Crystal; Symmetry; System; Method; Remark; Volume per atom [A^3/atom]; lab value
tetragonal Al2InY; P4/mmm, #123; -; PET-OMat-S (machine-learned potential); -; 21.3; -
Lu2H2ClI3; P3m1; -; HSE06+D3; -; 24.4; -
tetragonal LaCaTeSe; P4/mmm, #123; 1/1 superlattice; DFT-r2SCAN; -; 30.8; -
monoclinic BiAl2Rb2AsH2; Pm, #6; 3/3 superlattice; DFT-r2SCAN; -; 26.0; -
Pd3Se; Cmcm; -; r²SCAN+SOC; -; 16.7; -
CrFeNi8; P4/m; 1 + 1 superlattice; DFT-PBEsol; doubtful; 10.5; -
hexagonal Co3Nb2Si; P6_3/mmc, #194; -; MACE-MPA-0 (machine-learned potential); -; 12.8; -
tetragonal MnB; I4_1/amd, #141; -; MACE-MPA-0 (machine-learned potential); -; 7.8; MnB (Pnma): volume = 8.58 Å³/atom (diffraction)